Computed values

r2SCAN+SOC gives C54 TiGe2 (Fddd) (+1% biaxial strain in the (001) plane) a density of states within about 0.2 eV of the Fermi level of 0.332 states/eV per atom, an energy relative to the unstrained cell of 2.223 meV/atom and a mean in-plane stress, positive in tension of 2.267 GPa.
LDA predicts that MgCdInBi (Pmmm) has a density of states within about 0.2 eV of the Fermi level of 0.402 states/eV per atom and a mean Fermi velocity of 9.602 10⁵ m/s.
SCAN gives NiSi (#59) (+2.25% shear strain between [001] and [010]) (remark: doubtful: the cell isn't fully relaxed) a density of states within about 0.2 eV of the Fermi level of 0.255 states/eV per atom, a mean Fermi velocity of 6.097 10⁵ m/s, an energy relative to the unstrained cell of 2.269 meV/atom and a shear stress of 2.892 GPa.
r²SCAN gives YHfZn2 (#123) a density of states within about 0.2 eV of the Fermi level of 0.637 states/eV per atom, a mean Fermi velocity of 2.818 10⁵ m/s, a Drude plasma energy (mean over directions) of 3.278 eV, a Drude plasma energy (in the basal plane) of 3.756 eV, a Drude plasma energy (along c) of 2.007 eV and a resistivity times mean free path, ρλ (mean over directions) of 17.92 10⁻¹⁶ Ω m².
OFR2 gives C11b Zr2Pd (+3% shear strain between [110] and [001]) a density of states within about 0.2 eV of the Fermi level of 0.666 states/eV per atom, a mean Fermi velocity of 4.322 10⁵ m/s, an energy relative to the unstrained cell of 3.580 meV/atom and a shear stress of 1.957 GPa.
PBEsol+D3(BJ) predicts that epsilon1-Cu3Ge (Pmmn) (-1.5% biaxial strain in the (001) plane) has a density of states within about 0.2 eV of the Fermi level of 0.273 states/eV per atom.
MS-B86bl gives Mo2CuAl (#139) a density of states within about 0.2 eV of the Fermi level of 0.515 states/eV per atom and a mean Fermi velocity of 5.424 10⁵ m/s.
PBEsol+SOC predicts that CoInSb (#216) has a density of states within about 0.2 eV of the Fermi level of 0.643 states/eV per atom.
HSEsol predicts that TiCuIn (#194) has a density of states within about 0.2 eV of the Fermi level of 0.505 states/eV per atom.
r2SCAN+SOC gives L12 MnNi3 (#221) a density of states within about 0.2 eV of the Fermi level of 0.505 states/eV per atom, a largest spin moment on one atom of 3.623 μB and a largest orbital moment on one atom, in size of 0.032 μB. In experiments on it, the ordered moment is 3.2 μB (for Mn, ordered alloy).
HISS gives Nb3Ge5As (#5) a density of states within about 0.2 eV of the Fermi level of 0.229 states/eV per atom.
r²SCAN predicts that Ba2CuO2F2 (#139) (+1.8% shear strain between [110] and [001]) has a density of states within about 0.2 eV of the Fermi level of 0.105 states/eV per atom, an energy relative to the unstrained cell of 0.419 meV/atom and a shear stress of 0.467 GPa.
HSE06 gives La2NiCuC (#123) (remark: doubtful: a missing or small moment may come from starting with too little spin, or none) a density of states within about 0.2 eV of the Fermi level of 0.670 states/eV per atom.
AM05 gives FeAl (#74) (at 4 GPa) a density of states within about 0.2 eV of the Fermi level of 0.910 states/eV per atom, a mean Fermi velocity of 2.491 10⁵ m/s, a spin polarisation near the Fermi level of -14.61 % and a largest spin moment on one atom of 1.549 μB. In experiments on FeAl (Pm-3m) at ambient pressure, the ordered moment is 0 μB (for Fe).
HSE06 gives Ir a density of states within about 0.2 eV of the Fermi level of 0.700 states/eV per atom and a mean Fermi velocity of 9.853 10⁵ m/s.
PBEsol predicts that Mn2As (#129) (+2% uniaxial strain along [100]) has a density of states within about 0.2 eV of the Fermi level of 0.603 states/eV per atom, a spin polarisation near the Fermi level of -27.83 %, a largest spin moment on one atom of 2.888 μB, an energy relative to the unstrained cell of 0.916 meV/atom and a uniaxial stress, positive in tension of 1.169 GPa. In the lab, unstrained Mn2As (Cu2Sb (C38) type, P4/nmm) shows an ordered moment of 3.5 μB (for Mn, 298 K, B site, neutron diffraction).